DFT results

Q: What does GGA-PBEsol give for Al2In2NSb3 (Cmm2, orthorhombic)?
A: The formation energy from the elements is -0.06 eV per atom.

Q: What does HSE06 hybrid DFT give for the (11-20) surface plane of CdHgSe3Zn (P3m1, trigonal) (thickness t = 4.2 Å)?
A: The calculated Eg^dir is 2.616 eV.

Task: estimate the PBE0@PBE result for K2S3 (dipotassium trisulfide) (Cmc2_1, orthorhombic).
Answer: calculated Eg^dir 3.108 eV

Q: What does HSE06@PBE give for cubic Cs3AlF6 (Fm-3m)?
A: The calculated maximum bandgap in the neighbourhood of the Fermi energy is 8.679 eV and the calculated energy gap between occupied and unoccupied states is 8.679 eV.

Q: What does GFN1-xTB (tight binding) give for W6Zr (Fmmm, orthorhombic)?
A: The volume per atom is 18.4 Å^3/atom.

Task: estimate the GGA-PBEsol result for Be3S2Se2Zn (R3m, rhombohedral).
Answer: volume per atom 16.8 Å^3/atom

Task: estimate the MACE-MPA-0 (machine-learned potential) result for the Cl(O) defect (site 4 of 4) in ordered Mg0.25Zn0.75O (P3m1, trigonal) (1 of 16 replaced).
Answer: substitution energy 2.13 eV

Q: What does optB88-vdW give for a 2D sheet of rhombohedral antimony(III) selenide (2-layer) (remark: doubtful: it includes the strain energy of another functional's geometry)?
A: The cleaving energy is 0.36 J m-2.

Task: estimate the optB88-vdW result for the (111) surface plane of L12 Pt3Zn (thickness t = 8.9 Å).
Answer: vacuum work function 5.40 eV

In experiments on Ge (Fd-3m), the volume is 22.64 Å³/atom (298 K, diffraction).
Q: What does r2SCAN+D3(BJ) give for 4H-Ge (P63/mmc)?
A: The volume per atom is 22.6 Å^3/atom.

Task: estimate the GGA-PBE result for the neutral N(i) defect in Pt2Y (Fd-3m, cubic) (supercell size: 24 atoms, chemical potential limit: Y-rich) (remark: doubtful: it includes the strain energy of another functional's geometry).
Answer: formation energy E_f 1.82 eV

Q: What does PBE+D2 give for GeSb2Se4 (R3m, rhombohedral) (remark: doubtful: the gap is so narrow that the bands may be inverted)?
A: The CBM effective mass is 0.15 mₑ.

Experimentally, CrSi (P213) has a work function of 3.47 eV (298 K).
Task: estimate the GGA-PBEsol result for the (001) surface plane of FeSi-type chromium monosilicide (thickness t = 4.5 Å) (remark: doubtful).
Answer: vacuum work function 4.67 eV

Task: estimate the GGA-PBEsol result for a (11-20) film of MgBi (about 9 Å thick, with Zn for the outermost Mg).
Answer: near-Fermi-level density of states (DOS, window half-width ≈ 0.2 eV) 0.319 states/eV per atom

Q: What does GGA-PBEsol give for a neutral Se vacancy (6-fold site) in Bi2Se (P-3m1) (36-atom cell) (remark: doubtful)?
A: The near-Fermi-level density of states (DOS, window half-width ≈ 0.4 eV) is 0.398 states/eV per atom.

In experiments on AlN (wurtzite, P63mc), the electron affinity is 1.9 eV (298 K).
Task: estimate the r2SCAN+D3(BJ) result for the (110) surface plane of 3C-aluminium nitride (thickness t = 12.4 Å).
Answer: electron affinity (EA) 2.59 eV

Q: What does AM05 give for the neutral V(Ga) defect (site 3 of 3) in ordered Ga1.5Al0.5O3 (R3, rhombohedral) (40-atom simulation cell)?
A: The total magnetization of the cell is 3 μ_B and the largest atomic spin magnetic moment is 0.451 μ_B.

Q: What does GGA-PBE give for NbRu2Si2Sr (P4mm, tetragonal)?
A: The near-Fermi-level density of states (DOS, window half-width ≈ 0.4 eV) is 0.775 states/eV per atom.

Task: estimate the MACE-MPA-0 (machine-learned potential) result for the neutral V(N) defect (site 2 of 6) in GaIn5N6 (P3m1, trigonal) (36-atom cell, chemical potentials of the pure elements).
Answer: formation energy E_f 1.14 eV

Q: What does PET-OMAD-S (machine-learned potential) give for CdPbSe2 (R-3m, rhombohedral)?
A: The volume per atom is 25.2 Å^3/atom.

Task: estimate the GGA-PBE result for Co2FeZn (P4/mmm, tetragonal).
Answer: bulk modulus B0 163 GPa

When Ag (Fm-3m) is measured, the mean surface energy is 1.14 J/m² (crystal-vapour).
Task: estimate the GGA-PBEsol result for the (0001) surface plane of Ag (elemental silver) (R-3m, rhombohedral) (thickness t = 14.2 Å).
Answer: surface energy per unit area 1.01 J m-2

Task: estimate the r2SCAN meta-GGA result for the Al(Sn) defect in MoSiSn (P3_212, trigonal) (doped with 16.7% aluminum).
Answer: calculated maximum bandgap in the neighbourhood of the Fermi energy 0.233 eV and calculated energy gap between occupied and unoccupied states 0.000 eV

Q: What does GGA-PBEsol give for the (100) surface of HgMg4Te5 (I-4) (15.3 Å film)?
A: The IP is 5.57 eV.

Task: estimate the AM05 result for the (100) surface plane of Fe3Ni2 (C2/m, monoclinic) (thickness t = 17.0 Å) (remark: doubtful: it includes the strain energy of another functional's geometry).
Answer: surface energy per unit area 2.88 J m-2

Q: What does r2SCAN meta-GGA give for the P(S) defect (site 3 of 3) in MoS3TeW (P3m1, trigonal) (1 of 12 replaced) (remark: doubtful: it includes the strain energy of another functional's geometry)?
A: The substitution energy is 1.57 eV.

Q: What does LAK give for KPt2Se3 (R-3m)?
A: The volume per atom is 26.4 Å^3/atom.

Q: What does r2SCAN meta-GGA give for the (111) surface plane of L12 MnPt3 (Pm-3m, cubic) (thickness t = 6.8 Å)?
A: The near-Fermi-level density of states (DOS, window half-width ≈ 0.2 eV) is 0.822 states/eV per atom, the spin polarization near the Fermi level is -15.75 % and the largest atomic spin magnetic moment is 4.289 μ_B.

Measurements on RhSb3 (Im-3) find a volume of 24.59 Å³/atom (diffraction).
Q: What does DFT-LDA give for RhSb3 (rhodium triantimonide) (Im-3, cubic)?
A: The volume per atom is 24.3 Å^3/atom.

Task: estimate the GGA-PBE result for the Hf(Ti) defect (next to 3 Ge and 7 Si) in ordered TiGe0.5Si1.5 (C2, monoclinic) (1 of 12 replaced).
Answer: cell length a 4.894 Å, unit-cell edge length b 8.402 Å, length of lattice vector c 4.970 Å, average nearest-neighbor distance at the 10-coordinate dopant site 2.767 Å and relative change in volume per atom 1.211 %

Task: estimate the GGA-PBE result for the neutral Ti(i) defect in C2TiW (P-6m2, hexagonal) (32-atom cell, chemical potentials of the pure elements) (remark: doubtful: it includes the strain energy of another functional's geometry).
Answer: formation energy E_f 2.79 eV

Q: What does PBE+D3 give for the (11-20) surface of CdHgSeTe (R3m) (8.9 Å film) (remark: doubtful: it includes the strain energy of another functional's geometry)?
A: The surface energy per unit area is 0.30 J m-2.